Calculated properties

Crystal & Symmetry & Method & Result & measured \\
\hline
Cu3Ni4ZrO12 & Im-3 & r2SCAN meta-GGA & G 91 GPa; Young's modulus 243 GPa & - \\
monoclinic SrCu2Sb2 (strontium copper antimonide) & C2/m, No. 12 & r2SCAN meta-GGA & G 33 GPa; Young's modulus 85 GPa & - \\
monoclinic KAgZrS3 (potassium silver zirconium sulfide) & P21/m, No. 11 & r2SCAN meta-GGA & G 18 GPa; Young's modulus 47 GPa & - \\
rhombohedral Te7O6F30 & R-3, No. 148 & r2SCAN+rVV10 & G 12 GPa; Young's modulus 29 GPa & - \\
monoclinic Pt5B2 (platinum boride) & C2/c, No. 15 & r2SCAN+rVV10 & G 35 GPa; Young's modulus 99 GPa & - \\
Ta2MoS6 & P63/m & r2SCAN+rVV10 & G 35 GPa; Young's modulus 87 GPa & - \\
rhombohedral Bi2InTe4 (bismuth indium telluride) & R-3m, No. 166 & r2SCAN+rVV10 & G 14 GPa; Young's modulus 36 GPa & - \\
monoclinic NdVO3 (neodymium vanadium oxide) & P21/m, No. 11 & r2SCAN+U & G 86 GPa; Young's modulus 223 GPa & - \\
triclinic AgHf8Zr7O32 (silver hafnium zirconium oxide) & P1, No. 1 & r2SCAN meta-GGA & G 104 GPa; Young's modulus 268 GPa & - \\
hexagonal SmCuGe (samarium copper germanide) & P63/mmc, No. 194 & r2SCAN meta-GGA & G 58 GPa; Young's modulus 144 GPa & - \\
Nb3Sb & I-42m & r2SCAN meta-GGA & G 50 GPa; Young's modulus 138 GPa & - \\
orthorhombic Th-Mn-Al compound ThMn3Al2 & Cmmm, No. 65 & r2SCAN meta-GGA & G 65 GPa; Young's modulus 156 GPa & - \\
monoclinic ZnGaSnSb3 (zinc gallium tin antimonide) & Cm, No. 8 & r2SCAN+rVV10 & G 29 GPa; Young's modulus 74 GPa & - \\
tetragonal Th-Pd-In compound Th2Pd2In & P4/mbm, No. 127 & r2SCAN meta-GGA & G 34 GPa; Young's modulus 92 GPa & - \\
tetragonal MgGa2SnAs4 (magnesium gallium tin arsenide) & I-4, No. 82 & r2SCAN+rVV10 & G 34 GPa; Young's modulus 86 GPa & - \\
hcp magnesium & P63/mmc, No. 194 & r2SCAN meta-GGA & G 22 GPa; Young's modulus 55 GPa & shear modulus = 17.7 GPa (hexagonal), Young's modulus = 45 GPa (hcp, 298 K) \\
monoclinic Ag32RhSn7Se32 (silver rhodium tin selenide) & Cm, No. 8 & r2SCAN+rVV10 & G 11 GPa; Young's modulus 29 GPa & - \\
orthorhombic Sm3Fe2Ge7 (samarium iron germanide) & Cmmm, No. 65 & r2SCAN meta-GGA & G 47 GPa; Young's modulus 119 GPa & - \\
orthorhombic SrPt5Si2 (strontium platinum silicide) & Immm, No. 71 & r2SCAN meta-GGA & G 71 GPa; Young's modulus 185 GPa & - \\
monoclinic Hf4ON & P2/m, No. 10 & r2SCAN+rVV10 & G 118 GPa; Young's modulus 295 GPa & - \\
β-magnesium silver antimonide & P4/nmm, No. 129 & r2SCAN meta-GGA & G 18 GPa; Young's modulus 49 GPa & MgAgSb (I-4c2): Young's modulus = 55 GPa (polycrystal, nanostructure, indentation) \\
trigonal BiPd2Te3 (bismuth palladium telluride) & P-3m1, No. 164 & r2SCAN meta-GGA & G 21 GPa; Young's modulus 56 GPa & - \\
orthorhombic Ba2ThO4 (barium thorium oxide) & Pbca, No. 61 & r2SCAN meta-GGA & G 33 GPa; Young's modulus 90 GPa & - \\
BaPtBi & Pnma & r2SCAN+rVV10 & G 26 GPa; Young's modulus 69 GPa & - \\
hexagonal Ti-Sn compound Ti5Sn4 & P63/mcm, No. 193 & r2SCAN meta-GGA & G 68 GPa; Young's modulus 171 GPa & - \\
Mn6Fe7 & C2/m & r2SCAN meta-GGA & G 76 GPa; Young's modulus 184 GPa & - \\
SrCu2O4 & I41/a & r2SCAN+rVV10 & G 47 GPa; Young's modulus 127 GPa & - \\
cubic Al3TiN4 (aluminum titanium nitride) & Pm-3m, No. 221 & DFT (PBEsol) & G 201 GPa; Young's modulus 483 GPa & - \\
PbFCl-type strontium chlorofluoride & - & r2SCAN meta-GGA & G 28 GPa; Young's modulus 71 GPa & - \\
cubic ordered Ge0.25Si0.75Te & Pm-3m, No. 221 & r2SCAN+rVV10 & G 46 GPa; Young's modulus 107 GPa & - \\
tetragonal Cr-Co compound CrCo & P4/mmm, No. 123 & r2SCAN meta-GGA & G 84 GPa & - \\
cubic Ti3TlC (titanium thallium carbide) & Pm-3m, No. 221 & r2SCAN meta-GGA & G 82 GPa; Young's modulus 209 GPa & - \\